Calculated properties

At the Boltzmann equation in r2SCAN level, RuSi$_{2}$ (space group Cmce, No. 64) shows a relative coherence contribution to the lattice thermal conductivity at room temperature (BTE, r2SCAN) of 2.38 %, a lattice thermal conductivity anisotropy ratio κ$_{max}$/κ$_{min}$ at room temperature (BTE, r2SCAN) of 1.14, a lattice thermal conductivity along the least conductive direction at room temperature (BTE, r2SCAN) of 18.79 W/m·K, an average phonon broadening relative to mode frequency at room temperature from the BTE with the r2SCAN functional of 0.38 % and an average lattice thermal conductivity at room temperature (r2SCAN) of 19.9 W/m·K.

At the r2SCAN level, Cr2Ru (space group Fd-3m) shows a ΔH$_{f}$ of 0.2 eV per atom.

According to r2SCAN, with independent particles, CaPd$_{4}$Si$_{2}$ (space group P4$_{2}$/mnm, No. 136) has a k (film, λ = 365 nm) of 2.20 and a n$_{film}$(365 nm) of 1.62.

According to r2SCAN, a (0 1 0)-oriented surface of AsPO$_{5}$ (space group P2$_{1}$2$_{1}$2$_{1}$, No. 19) has a surface energy γ of 0.8 J m-2.

According to r2SCAN, Ga$_{2}$Al$_{2}$GeO$_{8}$ (space group C2/m, No. 12) has a r2SCAN Boltzmann-transport lattice thermal conductivity κ$_{l}$ along the best-conducting direction at room temperature of 35.31 W/m·K.

According to Meep, on r2SCAN with the gap of HSE06, calcite-type scandium orthoborate has a flat-lens zone efficiency at λ = 365 nm of 42.3 %.

At the r2SCAN level, Ti$_{3}$CO$_{2}$ (space group Fddd, No. 70) shows a V/N of 10 A^3/atom.

According to r2SCAN, kotulskite (palladium monotelluride) has a logarithmic average phonon frequency ω$_{log}$ in r2SCAN of 9.4 meV, a λ$_{L}$ (clean limit, r2SCAN) of 48 nm, a clean-limit coherence length (r2SCAN) of 75 nm, a superconducting gap variation over the Fermi surface (r2SCAN) of 34 % and a λ⟨ω²⟩ (r2SCAN) of 111 meV².

According to r2SCAN, TaRhGe (space group Pnma, No. 62) has a density of 12.95 g/cm^3, a ΔE vs. competing phases of 31 meV/atom, an E$_{coh}$ of 6.32 eV per atom and a density of states at the Fermi level of 0.17 per eV per atom.

According to QSGW with the vertex, ordered AlSe$_{0.5}$S$_{0.5}$ (space group P3m1, No. 156) has a bandgap E$_{g}$ (QSGW + vertex) of 1.36 eV and a minimum direct band gap from QSGW with vertex corrections of 1.43 eV.

At the r2SCAN level, Ruddlesden-Popper Ba$_{2}$RuO$_{4}$ shows a ratio of the second-largest to the largest principal plasma energy of 0.40, a solar absorptance of a flat surface of 71 %, a light transmittance τ$_{v}$ of a layer of thickness 10 nm under daylight illumination of 89 %, a plasmonic figure of merit −ε′/ε″ at 633 nm of 0.00 and an optical reflectivity at a wavelength of 633 nm of 8 %.

According to r2SCAN, ZrCoGa (space group P$\bar{6}$2m, No. 189) has a calculated VBM–CBM gap of 0.0 eV.

According to strained cells' stresses (r2SCAN+rVV10), Zn4SeS3 (space group Pmm2) (temperature: 600, bands: hse06, carriers: holes, doping: 19) has a longitudinal modulus used as AMSET input of 123 GPa.

According to Boltzmann equation in r2SCAN+rVV10, Cd$_{2}$Sn$_{2}$Bi$_{3}$P (space group C2, No. 5) has a relative coherence contribution to the lattice thermal conductivity at room temperature (BTE, r2SCAN) of 6.58 % and an average phonon broadening relative to mode frequency at room temperature from the BTE with the r2SCAN functional of 3.17 %.

At the r2SCAN level, TlAlSiO4 (space group Pnma) shows a Young's modulus (Y) of 86 GPa.

At the r2SCAN level, DyTiSi (space group P4/nmm, No. 129) shows a modulus of elasticity in shear of 60 GPa and a Young's modulus (Y) of 148 GPa.

At the Boltzmann equation in the hybrid HSE06 level, high-pressure clinoenstatite (MgSiO3) (space group C2/c) (temperature: 300) shows an average κ$_{L}$ at room temperature (HSE06, BTE) of 10.53 W/m·K, a lattice contribution to the thermal conductivity at room temperature, minimized over direction (Boltzmann equation, HSE06 hybrid functional) of 7.49 W/m·K, a lattice thermal conductivity anisotropy ratio κ$_{max}$/κ$_{min}$ at room temperature (BTE, HSE06) of 2.19, a HSE06 mean relative line width of the phonon modes at room temperature from the Peierls-Boltzmann equation of 1.18 % and an off-diagonal fraction κ$_{OD}$/κ$_{L}$ at room temperature from phonon Boltzmann transport at the HSE06 level of 5.69 %. When MgSiO3 (enstatite, Pbca) is measured, the thermal conductivity is 4.34 W/(m K) (293 K).

According to HSE06, lead bismuth oxyiodide (space group I4mm, No. 107) has a calculated VBM–CBM gap of 2.6 eV. In experiments on PbBiO2I (tetragonal, I4/mmm), the band gap is 1.92 eV (powder, UV-Vis diffuse reflectance).

At the r2SCAN level, walstromite (BaCa$_{2}$Si$_{3}$O$_{9}$) shows a V/N of 13 A^3/atom. When it is measured, the volume is 13.27 Å³/atom (diffraction).

At the r2SCAN level, a (1 2 0)-oriented surface of MgZn$_{2}$BeO$_{4}$ (space group Pmn2$_{1}$, No. 31) shows a surface energy γ of 1.2 J m-2.

At the r2SCAN+rVV10 level, a (1 0 $\bar{1}$)-oriented surface of LaBi$_{3}$Te$_{6}$ (space group P2$_{1}$/m, No. 11) shows a surface energy γ of 0.3 J m-2.

At the spin-polarised G0W0@r2SCAN (with r2SCAN+U's spin-orbit coupling added) level, MnV$_{2}$O$_{5}$ (space group Cmcm, No. 63) (start: r²SCAN) shows a QP gap E$_{g}$ (G0W0/r2SCAN, with spin-orbit interaction) of 2.90 eV, an energy separation between spin-up and spin-down conduction band minima from single-shot GW on r2SCAN with SOC of 0.00 eV and a position of the lowest empty d state relative to the CBM from r²SCAN-based G₀W₀ with spin-orbit coupling of 0.00 eV.

According to Boltzmann equation in r2SCAN+rVV10, Mg$_{2}$CdZn$_{2}$S$_{5}$ (space group I$\bar{4}$m2, No. 119) has a relative coherence contribution to the lattice thermal conductivity at room temperature (BTE, r2SCAN) of 2.00 %, a lattice thermal conductivity anisotropy ratio κ$_{max}$/κ$_{min}$ at room temperature (BTE, r2SCAN) of 1.72, a lattice thermal conductivity along the least conductive direction at room temperature (BTE, r2SCAN) of 6.20 W/m·K, an average phonon broadening relative to mode frequency at room temperature from the BTE with the r2SCAN functional of 1.40 % and an average κ$_{L}$ at room temperature (BTE, r2SCAN) of 9.18 W/m·K.

According to HSE06, inverse perovskite Sr$_{3}$GeO (space group Pnma, No. 62) has a calculated VBM–CBM gap of 0.8 eV.